Crystal & Space group & Case & Method & Remark & Result & observed \\
\hline
TiTcPdAl & F-43m & - & vdW-DF2 & - & N(E) within ~0.2 eV of EF 0.197 states/eV per atom; average vF 2.651 10⁵ m/s; G_VRH 78.45 GPa; Young's modulus (Voigt–Reuss–Hill average) 202.3 GPa; stiffness matrix element C11 264.0 GPa; stiffness matrix element C12 108.0 GPa & - \\
AlTlMgTe₄ & I4̄ & - & PBEsol & - & calculated bandgap 0.32 eV & - \\
PtPdY₃La₂ & P1̄ & +1.5% biaxial strain in the (001) plane, other dimensions held & PBEsol & - & calculated bandgap 0.00 eV & - \\
Ni₃CrTe₄ & R3m & spins parallel & HISS & - & calculated bandgap 0.00 eV & - \\
antifluorite K2ReCl6 & Fm-3m & +1.5% uniaxial strain along [001] & PBEsol & not the ground state & magnetic moment 0.33 μ_B/atom & - \\
AuScHg & P6̄2m & - & r²SCAN & - & density ρ 12.26 g/cm^3; mean nearest-neighbor separation 2.855 Å; a 7.813 Å; unit-cell parameter c 3.401 Å; average distance from the Hg site to its 12 nearest neighbors 3.083 Å & - \\
TlCrF6 & R-3 & -0.75% biaxial strain in the (0001) plane & PBEsol & - & magnetic moment 0.38 μ_B/atom & - \\
AsSeF & P63mc & - & r²SCAN & - & average electron effective mass 0.20 mₑ & - \\
Sn₄Se₃Te & - & atomically thin sheet, +2.25% biaxial strain in its plane & SCAN+rVV10 & - & orientationally averaged effective hole mass (harmonic average) 0.275 mₑ & - \\
CdRhIrTi & F4̄3m & - & r²SCAN & - & density ρ 12.30 g/cm^3; mean nearest-neighbor separation 2.713 Å; a 6.265 Å; average distance from the Cd site to its 12 nearest neighbors 2.853 Å & - \\
Zr3IrCo2 & P-3m1 & - & PBEsol & - & N(E) within ~0.4 eV of EF 0.971 states/eV per atom; degree of spin polarisation around EF -4.70 %; maximum local spin moment 1.049 μB & - \\
NiAs-type vanadium monosulfide & - & at 10 GPa & HSEsol & - & calculated bandgap 0.00 eV & - \\
Cu₂Nb & Immm & - & PBEsol & without LO-TO splitting & highest Γ-point phonon frequency 232 cm⁻¹ & - \\
Co₇Fe & Fm3̄m & - & r²SCAN & - & magnetic moment 1.92 μ_B/atom & - \\
Sc2InP & R-3m & - & r²SCAN & - & N(E) within ~0.2 eV of EF 0.476 states/eV per atom; average vF 5.012 10⁵ m/s & - \\
cubic perovskite VSrO₃ & - & - & rMS-RPBEl & - & atomic volume 11.7 Å³ per atom & volume 11.32 Å³/atom (diffraction) \\
ErRbS₂ & R3̄m & +2% uniaxial strain along [1-100] & PBEsol & - & maximum local spin moment 2.750 μB; E_strained − E_unstrained -29.20 meV/atom; longitudinal stress in uniaxial tension (+) or compression (−) 1.355 GPa & - \\
Cd₂SbCl & R3m & on the lattice of Cd2AsCl & PET-OMAD-S (machine-learned potential) & without LO-TO splitting & highest Γ-point phonon frequency 223 cm⁻¹ & - \\
GaPt₆Ta & P4/mmm & - & HSE03 & - & calculated bandgap 0.00 eV & - \\
NiPt₄Fe₄ & I4/mmm & - & PBEsol & - & magnetic moment 1.48 μ_B/atom & - \\
IrNO₂F₆ & Cmmm & - & rev-vdW-DF2 & - & atomic volume 13.0 Å³ per atom & - \\
AgAuBa & C2/m & - & r²SCAN & - & N(E) within ~0.2 eV of EF 0.381 states/eV per atom & - \\
lanthanum & I4/mmm & - & PBEsol & - & atomic volume 34.0 Å³ per atom & La (Fm-3m): volume 37.13 Å³/atom (diffraction) \\
Ba2Sr2SiGeS8 & Pm & - & HSE06 & - & formation energy per atom -1.68 eV per atom & - \\
Ta₂Ba₄O₉ & P6₃/m & at 12 GPa & r²SCAN & - & a 5.945 Å; unit-cell parameter c 15.55 Å; density ρ 7.362 g/cm^3; mean nearest-neighbor separation 2.106 Å; shortest O nearest-neighbour distance 1.871 Å; longest O–neighbour distance in the first coordination sphere 2.117 Å & Ta2Ba4O9 (P63/m) at ambient pressure: a = 6.189, c = 16.128 Å (diffraction) \\
Sr2MgI6 & C2/m & - & PET-MAD-S 1.6+D3(BJ) (machine-learned potential) & without LO-TO splitting & highest Γ-point phonon frequency 210 cm⁻¹ & - \\
Al₁₀Cu₂PtAg₃ & Amm2 & - & r²SCAN & - & a 5.593 Å; b lattice parameter 5.583 Å; unit-cell parameter c 15.71 Å; density ρ 6.199 g/cm^3; mean nearest-neighbor separation 2.685 Å & - \\
Hf2TiNi4Ge4 & Immm & - & HISS & - & N(E) within ~0.4 eV of EF 0.237 states/eV per atom & - \\
Cd₅Mg₂STe₆ & Cm & +2% uniaxial strain along [010], other dimensions held & PBEsol & - & orientationally averaged effective hole mass (harmonic average) 0.438 mₑ; E_strained − E_unstrained 2.268 meV/atom; longitudinal stress in uniaxial tension (+) or compression (−) 1.251 GPa & - \\
La2FeSn & Pnma & - & MACE-MPA-0 (machine-learned potential) & doubtful: it relaxed to a cell whose proportions differ from the given one's by over 8%; without LO-TO splitting & highest Γ-point phonon frequency 152 cm⁻¹ & - \\
cadmium(II) chloride & - & atomically thin sheet & HSE06@PBE & - & calculated bandgap 5.29 eV & - \\
Ag₄Cu₄Ni & I4/mmm & - & PET-OMat-S (machine-learned potential) & without LO-TO splitting & highest Γ-point phonon frequency 202 cm⁻¹ & - \\